{"formula": "Ni2InBi", "sg": "Pmn21", "xc": "DFT (PBE)", "longest In–X distance (X = first-shell neighbor) [Å]": 2.825}
{"formula": "zinc-blende CdS", "sg": "F4̄3m", "case": "under an applied pressure of 2 GPa", "xc": "PET-MAD-S 1.6 (machine-learned potential)", "V/N [A^3/atom]": 24.6, "measured": "CdS (F-43m) at ambient pressure: volume 24.81 Å³/atom (diffraction)"}
{"formula": "monoclinic SrBaMg₄Sb₄", "sg": "P2/m", "xc": "PET-OMat-S (machine-learned potential)", "bulk modulus [GPa]": 37}
{"formula": "monoclinic PtMoSe₄", "sg": "P2/m", "xc": "DFT-LDA", "remark": "doubtful: it includes the strain energy of another functional's geometry", "ΔEf [eV per atom]": -0.27}
{"formula": "hexagonal Al₂B₂N₂AsP", "sg": "P6̄m2", "xc": "PBE+D3(BJ)", "lowest ω_opt(Γ) (< 0 if imaginary) [cm⁻¹]": -102.3}
{"formula": "rock-salt PbTe", "case": "+2% biaxial strain in (001), no Poisson relaxation", "xc": "PBE0", "theoretical Eg (direct) [eV]": 1.780, "measured": "unstrained PbTe (rocksalt, Fm-3m): smallest direct gap 0.32 eV (300 K, direct)"}
{"formula": "monoclinic Ru₂PtNiSi₄", "sg": "Pm", "case": "using the Ru₂PtNiGe₄ cell parameters", "xc": "DFT (PBE)", "average nearest-neighbor distance ⟨dNN⟩ [Å]": 2.454, "average distance from the Si site to its first coordination shell [Å]": 2.581}
{"formula": "tetragonal La₂O₂Te", "sg": "I4/mmm", "case": "-1% (001) biaxial strain", "xc": "DFT (PBE)", "lowest ω_opt(Γ) (< 0 if imaginary) [cm⁻¹]": 70.55, "mean high-frequency relative permittivity": 7.107}
{"formula": "Na3WN3", "sg": "Cc", "case": "+1.5% biaxial strain in the (010) plane", "xc": "DFT (PBE)", "remark": "doubtful", "reciprocal of the direction-averaged inverse hole effective mass [m0]": 3.406}
{"formula": "tetragonal Ba₃Sr₃Sn₂S₂", "sg": "P4̄m2", "xc": "PBE0", "theoretical band gap [eV]": 0.86}
{"formula": "hexagonal BAs", "sg": "P6̄m2", "xc": "rev-vdW-DF2", "VRH shear modulus G [GPa]": 39.21, "E_Hill [GPa]": 96.70, "elastic stiffness constant C11 [GPa]": 337.6, "elastic stiffness constant C12 [GPa]": 96.73, "elastic stiffness constant C13 [GPa]": -0.32, "measured": "BAs (cubic, F-43m): Young's modulus 388 GPa (single crystal); BAs (zincblende, F-43m): shear modulus 128 GPa (single crystal, averaged)"}
{"formula": "tetragonal YBaCuMnO₅", "sg": "P4mm", "xc": "DFT (PBEsol)", "calculated density [g cm⁻³]": 6.325, "average nearest-neighbor distance ⟨dNN⟩ [Å]": 2.054, "unit-cell parameter a [Å]": 3.857, "c-axis length [Å]": 7.496, "mean Mn-site bond distance (CN = 5) [Å]": 1.934}
{"formula": "monoclinic CrFeB₈", "sg": "P2/m", "case": "+2.4% (001) biaxial strain", "xc": "MACE-MPA-0 (machine-learned potential)", "V/N [A^3/atom]": 7.6}
{"formula": "cubic RbCdF₃", "sg": "Pm3̄m", "case": "-0.75% (110) biaxial strain", "xc": "WC", "strain energy Es [meV atom⁻¹]": 0.567, "half-trace of the in-plane stress tensor (compression negative) [GPa]": -0.720}
{"formula": "BaSrRu2O6", "sg": "Imm2", "case": "+1% biaxial strain in the (001) plane", "xc": "SevenNet-l3i5 (machine-learned potential)", "V/N [A^3/atom]": 13.2}
{"formula": "CaPbTi2O6", "sg": "P4mm", "xc": "HSE06 hybrid DFT", "theoretical Eg (direct) [eV]": 3.724}
{"formula": "tetragonal Ag₂CuTi", "sg": "P4/mmm", "case": "under an applied pressure of 16 GPa", "xc": "r2SCAN meta-GGA", "net magnetization [μB/atom]": 0.53}
{"formula": "t-ZrO₂", "xc": "RPBE", "remark": "without LO-TO splitting", "highest phonon wavenumber at q = 0 (without LO–TO splitting) [cm⁻¹]": 614, "measured": "highest zone-centre phonon 648 cm⁻¹ (tetragonal, powder, Raman spectroscopy)"}
{"formula": "rhombohedral Ga₄Al₃N₇", "sg": "R3m", "xc": "DFT (PBEsol)", "me* [m0]": 0.22}
{"formula": "Mo4Se5Te3", "sg": "P3m1", "xc": "DFT-LDA", "remark": "doubtful: it includes the strain energy of another functional's geometry", "ΔEf [eV per atom]": -0.52}
{"formula": "monoclinic InSe", "xc": "GW (G0W0 from PBE)", "theoretical Eg (direct) [eV]": 1.520, "measured": "InSe (rhombohedral, R3m): smallest direct gap 1.35 eV"}
{"formula": "KSb2", "sg": "Fd-3m", "xc": "DFT (PBEsol)", "V/N [A^3/atom]": 31.4}
{"formula": "rock-salt ScN", "sg": "Fm-3m", "xc": "RPBE", "V/N [A^3/atom]": 11.8, "measured": "volume 11.39 Å³/atom (diffraction)"}
{"formula": "rhombohedral GaInAsSb", "sg": "R3m", "xc": "PET-OMat-S (machine-learned potential)", "bulk modulus [GPa]": 46}